DFT results

| Compound | Space group | System | expt. | Theory | Remark | Result |
|---|---|---|---|---|---|---|
| trigonal Ge2 Zn2 Zr1 | P-3m1 | - | - | r2SCAN | - | width of the hyperbolic range of photon energy 0.00 eV; chroma C* 3; lightness L* 77; redness a* 1; yellowness b* -3; least plasma energy over polarisations 3.14 eV |
| Hf3BeN | Cmcm | (130) surface | - | r2SCAN | - | work function 3.92 eV |
| hexagonal Bi3 Cu1 Nd5 | P6_3/mcm | (21-30) facet | - | r2SCAN+rVV10 | - | work function 3.61 eV |
| orthorhombic ordered Ga0.5Al0.5N | Pna2_1 | - | - | r2SCAN | without LO-TO splitting | top optical phonon 750 cm-1 |
| monoclinic Hf1 Mo1 O4 | P2/c | - | - | r2SCAN0 | - | calculated band gap 2.98 eV |
| CsTe2O6 | R-3m | - | volume 15.51 Å³/atom (110 K, diffraction) | HSE06 | - | volume 15.7 Å³/atom |
| monoclinic K4 O5 Os1 | C2 | (010) facet | - | r2SCAN | may be polar | surface energy 0.44 J/m2 |
| ZrIr | Pm-3m | - | - | r2SCAN | - | density 13.19 g/cm³; energy above competing phases 129 meV/atom; states at Fermi level 0.86 per eV per atom |
| BaLa3Te4 | Cmmm | - | - | r2SCAN+rVV10, from the optical spectrum | - | plasma energy of the free electrons 3.84 eV |
| Rh2Cu3 | R-3m | - | - | r2SCAN+rVV10 | - | shear modulus 92 GPa; Young's modulus 241 GPa |
| tetragonal Mo2 Si1 | I4/mcm | - | - | r2SCAN | - | resistivity at 300 K of a square wire 8 nm wide in r2SCAN, with any correction for spin-orbit coupling 26.9 μΩ cm; Drude lifetime of the electrons at 300 K in r2SCAN, with any correction for spin-orbit coupling 6.0 fs; phonon-limited resistivity at 77 K by Ziman's formula in r2SCAN, with any correction for spin-orbit coupling 4.53 μΩ cm; plasma energy in r2SCAN, with any correction for spin-orbit coupling 4.85 eV; rise of the phonon-limited resistivity with temperature at 300 K in r2SCAN, with any correction for spin-orbit coupling 0.375 % per K; ratio of the highest to the lowest resistivity by direction in r2SCAN, with any correction for spin-orbit coupling 2.36 |
| cubic Mo7 Ti1 | Im-3m | - | - | r2SCAN | - | density 9.59 g/cm³; energy above competing phases 4 meV/atom; cohesive energy 5.60 eV/atom; states at Fermi level 0.47 per eV per atom |
| tetragonal Ca1 Co2 Si3 | I4/mmm | - | - | r2SCAN | - | energy of formation -0.37 eV/atom |
| rhombohedral Hf1 Li1 S2 | R3m | - | - | r2SCAN | - | density 5.80 g/cm³; energy above competing phases 75 meV/atom; cohesive energy 5.11 eV/atom; states at Fermi level 0.31 per eV per atom |
| tetragonal Pd8 Te1 | I4/mmm | (411) facet | - | r2SCAN | - | work function 4.89 eV |
| rhombohedral N4 Sc3 Ti1 | R-3m | spin-orbit: if heavy | - | isotropic Eliashberg theory in r2SCAN | - | superconducting temperature by isotropic Eliashberg theory in r2SCAN, with any correction for spin-orbit coupling 0.3 K |
| rhombohedral As1 Sc2 Te1 | R-3m | - | - | r2SCAN | - | shear modulus 52 GPa; Young's modulus 127 GPa |
| rhombohedral Bi3 O3 Se1 | R-3 | - | - | r2SCAN | - | shear modulus 24 GPa; Young's modulus 57 GPa |
| rhombohedral Bi2 S2 Se1 | R3m | - | - | r2SCAN+rVV10 | - | net moment 0.00 μB/atom |
| MgAlCrO4 | Imma | - | - | r2SCAN | - | energy of formation -2.94 eV/atom |
| monoclinic Na4 S5 Zn3 | C2 | - | - | r2SCAN | - | net moment 0.00 μB/atom |
| CaIn2O4 | Fd-3m | - | CaIn2O4 (Pnma): band gap 3.2 eV (powder, approximate, RuO2-loaded photocatalyst) | r2SCAN | - | calculated band gap 2.64 eV |
| orthorhombic Mn1 Na2 S2 | Ibam | - | - | r2SCAN+rVV10 | without scattering by spins | lattice thermal conductivity along a at 300 K by the Boltzmann equation in r2SCAN 2.37 W/(m K); lattice thermal conductivity along b at 300 K by the Boltzmann equation in r2SCAN 1.52 W/(m K); lattice thermal conductivity along c at 300 K by the Boltzmann equation in r2SCAN 2.21 W/(m K); mean lattice thermal conductivity with one isotope of each element at 300 K by the Boltzmann equation in r2SCAN 2.04 W/(m K); lattice thermal conductivity in its best direction at 300 K by the Boltzmann equation in r2SCAN 2.37 W/(m K) |
| monoclinic Ba1 O6 W2 | C2/m | - | - | r2SCANh | - | energy of formation -2.53 eV/atom |